Calculated properties

1. Sr2ZrNbO6 (space group P4/mmm), at 16 GPa: revPBE volume 13.0 Å3/atom
2. zinc-blende GaN (space group F-43m): PET-OMat-S (machine-learned potential) volume 11.8 Å3/atom [expt.: GaN (P63mc): volume 11.52 Å³/atom (diffraction)]
3. Ag1 Sb1 Se2 (space group P4/mmm): RPBE volume 24.8 Å3/atom
4. CuAl (space group Pm-3m): DFT-PBE volume 13.4 Å3/atom [expt.: CuAl (C2/m): volume 14.03 Å³/atom (diffraction)]
5. Ge1 O4 Zr1 (space group P21/m): rigid-ion Morse (force field) (remark: doubtful: it relaxed to a cell whose proportions differ from the given one's by over 8%) volume 12.0 Å3/atom [expt.: Ge1 O4 Zr1 (I41/a): volume 10.41 Å³/atom (diffraction)]
6. In1 N1, under biaxial strain of +1.5% in the (10-10) plane: DFT-PBEsol volume 15.8 Å3/atom [expt.: unstrained In1 N1 (P63mc): volume 15.39 Å³/atom (diffraction)]
7. I2 K2 P2 Zn3 (space group Ima2): DFT-PBE volume 30.3 Å3/atom
8. In1 N4 Sc3 (space group R-3m), +1.5% [1-100] uniaxial strain: WC volume 11.7 Å3/atom
9. Al1 Cu1 O2 (space group I-42d): DFT-PBE volume 11.4 Å3/atom [expt.: Al1 Cu1 O2 (R-3m): volume 10.04 Å³/atom (diffraction)]
10. rock-salt SnSe: DFT (LDA) volume 25.6 Å3/atom [expt.: volume 27.27 Å³/atom (diffraction)]
11. As1 Ga8 P7 (space group F-43m), under biaxial strain of +0.75% in the (111) plane: PET-OMat-S (machine-learned potential) volume 21.5 Å3/atom
12. B5 In1 N3 P3 (space group P3m1): r2SCAN+D3(BJ) volume 10.1 Å3/atom